Simulation summary

With PET-MAD-S 1.6 (machine-learned potential), we obtain for ZnCu2 (I4/mmm) (remark: without LO-TO splitting) a highest phonon wavenumber at q = 0 (without LO–TO splitting) of 201 cm-1. Calculations on PI3 (P6_3) with LDA yield a min. optical phonon freq. at Γ (imag. as negative) of 36.01 cm-1. Experimentally, CaBr2 (Pnnm) has a volume of 32.74 Å³/atom (diffraction). With MACE-MPA-0 (machine-learned potential), we obtain for rutile-type CaBr2 (P42/mnm) a mean atomic volume of 35 Å³/atom. Calculations on Co4V4Ge7 (I4/mmm) with PBE yield an a of 12.64 angstrom and a c lattice constant of 5.025 angstrom. With r2SCAN, we obtain for B3 AlP (-1.6% biaxial strain parallel to (001)) a mean atomic volume of 20 Å³/atom. With LDA (VWN), we obtain for CuZn (Pm-3m) (keeping the AuZn lattice) an electronic density of states near the Fermi level (within about 0.2 eV) of 0.279 states/eV per atom and a ⟨v_F⟩ of 13.23 10⁵ m/s. In the lab, GeO2 (P3221) shows a volume of 13.54 Å³/atom (298 K, diffraction). With LDA, we obtain for α-quartz GeO2 (P3221) a mean atomic volume of 13 Å³/atom. With PET-OMat-S (machine-learned potential), we obtain for Ni4AgCuSn2 (R-3m) (+2.4% uniaxial strain along [1-100]) a strain-induced change in total energy of -0.124 meV atom⁻¹ and a stress along the uniaxial loading direction (positive for tension) of -0.125 GPa. In the lab, unstrained FeF3 (rhombohedral, R-3c) shows an ordered moment of 4.45 μB (for Fe, neutron diffraction). Calculations on rhombohedral FeF3 (R-3c) (+1.5% biaxial strain parallel to (0001)) with HSE03 yield a highest spin moment of any atom of 4.131 Bohr magnetons. In the lab, Sb2S3 (Pnma) shows a volume of 24.37 Å³/atom (diffraction). Calculations on Sb2S3 (C2/m) with PBE+D3(BJ) yield a mean atomic volume of 24 Å³/atom. Calculations on InAl5P6 (Cm) with PBE (remark: doubtful) yield a conduction-band effective mass of 0.34 m_0. Calculations on W5Ge3 (P63/mcm) with PBEsol yield a heat of formation of 0.2 eV atom⁻¹.